crystal & symmetry & system & method & remark & result & observed \\
\hline
CuNi2Se6 & P21/c & - & r2SCAN & - & highest magnetic moment on any atom 1.14 μB; magnetisation μ0M 0.01 T; magnitude of the spin polarization at the Fermi level 12 %; energy of the lowest non-ferromagnetic order relative to the ferromagnetic state -35 meV per magnetic atom & - \\
CuGa2O4 & P21/m & - & r2SCAN+U+rVV10 & - & highest magnetic moment on any atom 0.68 μB; magnetisation μ0M 0.00 T; energy of the lowest non-ferromagnetic order relative to the ferromagnetic state -3 meV per magnetic atom & - \\
AgGe10O16 & C2 & - & r2SCAN & - & crystal density 5.74 g/cm3; cohesive energy 4.76 eV/atom; DOS at EF 0.055 per eV per atom & - \\
KGeP & R3m & - & HSE06+D3 & - & heat of formation -0.38 eV/atom & - \\
alpha-GaPO4 & P3121 & - & HSE06 & - & cell volume per atom 13.3 Å3/atom & volume = 12.60 Å³/atom (173 K, diffraction) \\
Bi2Be3S6 & I-43m & - & r2SCAN+rVV10 & - & heat of formation -0.81 eV/atom & - \\
MnNiAl2 & P4/mmm & neutral vacant Mn site & r2SCAN & - & vacancy-induced change in total magnetic moment -2.71 μB & - \\
Bi2Se3 & P63mc & - & r2SCAN+rVV10 & - & heat of formation -0.43 eV/atom & Bi2Se3 (R-3m): formation enthalpy = -33.5 kcal/mol (298 K, high-temperature calorimetry) \\
beta-Mo2N & - & - & r2SCAN & - & bulk elastic modulus 320 GPa & Mo2N (phase not stated): bulk modulus = 301 GPa \\
Zn19Hf3Zr16NbN40 & Cm & - & r2SCAN & - & heat of formation -1.09 eV/atom & - \\
Ir2PtIn2S2 & C2/m & - & HSE06 & - & crystal density 11.34 g/cm3; E_compound − E_competing phases 32 meV/atom & - \\
YAu3Zn2 (010) & Cmmm & - & the study of adsorption in HSE06+D4 (starting from r2SCAN's structures) & - & E_ads(H) from HSE06+D4 -0.29 eV; HSE06-D4 adsorption energy of CO -0.49 eV; ΔΔE_ads(H − CO) with the D4-corrected HSE06 hybrid functional 0.20 eV & - \\
LaSc(BO3)2 & R-3 & - & r2SCAN, of the electrons alone, at long wavelengths & - & optical anisotropy Δn 0.090; optical refractive index 1.860 & - \\
Sr2IrSi & R3m & (0001) surface & RPBE & - & non-dissociative N2 adsorption energy with the RPBE functional -0.12 eV & - \\
AlTi6O3 & P-3m1 & - & r2SCAN & the magnetic order is undecided & magnetic moment per atom 0.00 μB per atom & - \\
Pt5Ga2 (112) & Ibam & - & r2SCAN & - & non-dissociative H2O adsorption energy with the r2SCAN functional -0.58 eV & - \\
Zr2MnGe2 & P4/mbm & - & r2SCAN & - & average energy of a set of vacancies 1.95 eV & - \\
Mg3Zn5Pt4O16 & Cm & (201) surface & r2SCAN & may be polar & surface formation energy 1.71 J/m^2 & - \\
K2Pb2O3 (301) & I213 & against: GaAs & band alignment (HSE06, as a correction to r2SCAN+rVV10) & from the mean of two faces 0.3 eV apart; about 1.0 eV more on a face of like energy & Ev(GaAs) − Ev (HSE06, lowest-energy facet) -2.01 eV; barrier height min(Φe, Φh) from GaAs at the HSE06 level -2.01 eV & - \\
La3BN3 & P4/mmm & - & PBEsol & - & cell volume per atom 15.9 Å3/atom & - \\
MgInBO4 warwickite & - & neutral vacant O site & r2SCAN & - & vacancy-induced change in total magnetic moment 0.00 μB & - \\
orthorhombic perovskite NaTaO3 & Pnma & - & r2SCAN & - & Wulff-averaged surface energy 1.25 J/m^2; largest {hkl} Wulff area fraction 36 %; Wulff shape flatness 1.02; elongation of the Wulff shape 1; Wadell sphericity of the Wulff polyhedron 0.93; formation energy of a 5-nanometer particle -2.781 eV/atom & - \\
Mg2GaSbO6 & R3 & - & r2SCAN+rVV10 & - & bulk elastic modulus 188 GPa & - \\
ordered K0.75Li0.25Si & P213 & - & the study of doping limits (r2SCAN+rVV10, against HSE06's band edges) & - & E_pin(p-type) − E_VBM 1.06 eV; n-type doping limit below the CBM 0.49 eV; minimum of the electron and hole doping limits 0.49 eV & - \\
WGaB & Cmcm & - & r2SCAN & - & heat of formation -0.14 eV/atom & - \\
Tl2SiO5 & Pnnm & - & r2SCAN & - & shear modulus G 26 GPa; modulus of elasticity in tension 71 GPa & - \\
Hf5Ta2TlPbB10 & P3m1 & - & r2SCAN & - & cell volume per atom 12.6 Å3/atom & - \\
CoSc5S4 & I4/m & - & r2SCAN & - & highest magnetic moment on any atom 0.68 μB; magnetisation μ0M 0.00 T; magnitude of the spin polarization at the Fermi level 0.00 % & - \\
δ-AlO(OH) & Pmn21 & - & r2SCAN & - & cell volume per atom 7.0 Å3/atom & volume = 7.05 Å³/atom (diffraction) \\
NiAs-type MgSe & P63/mmc & - & the study of doping limits (r2SCAN+rVV10, against HSE06's band edges) & - & E_pin(p-type) − E_VBM -0.25 eV; n-type doping limit below the CBM 0.40 eV & - \\
Mg2CdTe3 & Pnnm & - & HSE06 & - & theoretical Eg (direct) 2.66 eV; theoretical band gap including spin-orbit coupling 2.38 eV & - \\
KInNb2B4O12 & Pc & - & r2SCAN & - & crystal density 3.53 g/cm3; E_compound − E_competing phases 36 meV/atom; cohesive energy 6.31 eV/atom & - \\